Sc2InAlN4 (P2/m) by DFT (PBEsol) → lowest zone-center optical phonon frequency (negative if imaginary) 147.8 1/cm
YNi4B (P6/mmm), +3.6% biaxial strain parallel to (10-10) by LDA (VWN) → density of states within about 0.4 eV of the Fermi energy 0.621 states/eV per atom
TiO2-II (Pbcn) by SevenNet-0 (machine-learned potential) → average volume per atom 11 Å3/atom; vs observed: TiO2 (P42/mnm): volume 10.41 Å³/atom (diffraction)
CaAuAs (P6_3/mmc), +1% biaxial strain parallel to (10-10) by DFT (PBEsol) → unit cell dimension c 7.938 Å, density 7.810 g/cc, average nearest-neighbor distance 2.753 Å, shortest Au–neighbor distance in the first coordination shell 2.534 Å, maximum distance from Au to its first-shell neighbors 2.538 Å, (10-10) out-of-plane strain -0.675 %; vs observed: unstrained CaAuAs (hexagonal, P63/mmc): a = 4.378, c = 7.939 Å (powder XRD)
Ga2SbBi (P4mm) by LAK (remark: doubtful) → density of states within about 0.2 eV of the Fermi energy 0.224 states/eV per atom, mean carrier speed at the Fermi energy 6.456 10⁵ m/s
Sc2BN3 (P-3m1) by PBE+SOC (remark: doubtful: so small a gap may close between the k-points) → calculated electronic band gap 0.0 eV
ZrFeH2 (Cmcm) by DFT (PBE) → average volume per atom 9 Å3/atom
C2Si5 (R3m) by DFT (PBEsol) → average volume per atom 15 Å3/atom
MgZn3O4 (P3m1), -2.4% biaxial strain parallel to (0001) by DFT (PBEsol) → calculated direct gap Eg,dir 1.029 eV; vs observed: Mg0.25Zn0.75O (alloy, wurtzite, P63mc): band gap 3.8 eV (film, 300 K, optical absorption)
HgZnO2 (P3m1) by DFT (PBE) → density 8.239 g/cc, average nearest-neighbor distance 2.062 Å, a 3.412 Å, unit cell dimension c 17.86 Å, average Hg-site bond length (4 nearest neighbors) 2.271 Å
germanium disulfide, ultrathin sheet, ΔL/L0 = +3% along the in-plane direction orthogonal to a shortest lattice vector, other dimensions clamped by r2SCAN meta-GGA → IP 6.0 eV
Pt3Ni3Ge2Si (Pm) by r2SCAN meta-GGA (remark: doubtful: it includes the strain energy of another functional's geometry) → E_f -0.4 eV/atom
Bi3SbSe6, ultrathin sheet, ΔL/L0 = +2% along the in-plane direction orthogonal to a shortest lattice vector, other dimensions clamped by DFT (PBE) → IP 5.5 eV
GeSc4Te7 (P-3m1) by DFT-LDA → average volume per atom 28 Å3/atom
zinc blende silver bromide by DFT (PBEsol) → Hill shear modulus 3.95 GPa, Young's modulus (Voigt–Reuss–Hill average) 11.45 GPa, elastic stiffness coefficient c11 39.22 GPa, elastic stiffness coefficient c12 35.50 GPa, elastic stiffness coefficient c44 6.51 GPa; vs observed: AgBr (Fm-3m): shear modulus 8.8 GPa, Young's modulus 25.3 GPa
SnGeO2 (Cm) by DFT-LDA → orientationally averaged effective hole mass (harmonic average) 1.079 m_0